First-principles data

formula & symmetry & case & functional & remark & result & observed \\
\hline
MgCdSe2 & R3m & on the lattice of MgZnSe2 & HSE06@PBE & - & theoretical E$_{g}$ (direct) 2.521 eV & - \\
L12 AuCu$_{3}$ & - & at a pressure of 12 GPa & DFT-LDA & - & mean atomic volume 11.8 Å³ per atom & AuCu3 (Pm-3m) at ambient pressure: volume 13.08 Å³/atom (diffraction) \\
CsCl-type VRu & - & [001]–[110] shear strain: +3.6% & PET-OMat-S (machine-learned potential) & - & energy relative to the unstrained structure 5.080 meV per atom; shearing stress (τ) 3.347 GPa & - \\
Sr$_{2}$NBr & R-3m & - & DFT (PBEsol) & - & a-axis length 3.892 Å; unit-cell parameter c 21.83 Å; calculated density 4.681 g cm⁻³; avg. NN distance r$_{NN}$ 2.764 Å; average distance from Sr to its 3 nearest neighbors 2.611 Å & a = 3.932, c = 21.838 Å (diffraction) \\
SiGe & P-6m2 & biaxially strained by +2.4% in the (0001) plane & GW (G₀W₀@PBE) & - & theoretical energy gap 0.61 eV & Si0.5Ge0.5 (alloy, amorphous): optical gap 1.43 eV (film, hydrogenated a-Si,Ge:H, about 50 at.% Ge, magnetron sputtered, Tauc plot) \\
Nb$_{2}$Si$_{2}$CN & P4mm & - & DFT (PBEsol) & - & enthalpy of formation -0.36 eV atom⁻¹ & - \\
TiO & P6$_{3}$/mmc & - & DFT (PBEsol) & - & bulk modulus B$_{0}$ 250 GPa & - \\
Cd$_{2}$ZnSe$_{3}$ & I-4m2 & - & DFT (PBEsol) & - & mean atomic volume 26.2 Å³ per atom & - \\
AlPS$_{4}$ & I-4 & - & DFT (PBEsol) & - & min. optical phonon freq. at Γ (imag. as negative) 100.6 cm^-1; average κ$_{L}$ at room temperature 5.792 W/mK; κ$_{L}$ (⊥ c, 300 K) 5.401 W/mK; lattice thermal conductivity κ$_{L}$ along c at room temperature 6.575 W/mK; orientation-averaged phonon thermal conductivity at room temperature for isotopically pure material 5.834 W/mK; average ε$_{∞}$ 5.456 & - \\
InP & - & +2.4% strain along [111], no Poisson relaxation & mBJ & - & hole conductivity effective mass (directional harmonic mean) 0.241 mₑ & unstrained InP (F-43m): hole mass 0.56 m_e (300 K) \\
YGaN$_{2}$ & P-4m2 & at a pressure of 2.5 GPa & optB88-vdW & - & mean atomic volume 14.8 Å³ per atom & - \\
LuHf2B6 & R-3m & - & PET-OMAD-S (machine-learned potential) & - & mean atomic volume 10.0 Å³ per atom & - \\
TaGa3 & I4/mmm & -1.2% biaxial strain in the (001) plane & DFT (PBEsol) & doubtful & unscreened plasma energy averaged over polarisation directions 2.779 eV; directionally averaged resistivity–mean free path product 34.75 10⁻¹⁶ Ω m²; ρ$_{0λ}$ along c 27.90 10⁻¹⁶ Ω m² & - \\
TlGaSe$_{2}$ & I4/mcm & - & r2SCAN meta-GGA & - & theoretical E$_{g}$ (direct) 0.847 eV & - \\
rhombohedral GeTe & - & biaxially strained by +1.2% in the (0001) plane & B3PW91 & - & theoretical E$_{g}$ (direct) 1.370 eV & - \\
Mo & - & [111] axis strained uniaxially by +1% & spline MEAM (force field) & - & mean atomic volume 15.9 Å³ per atom & unstrained Mo (Im-3m): volume 15.57 Å³/atom (diffraction) \\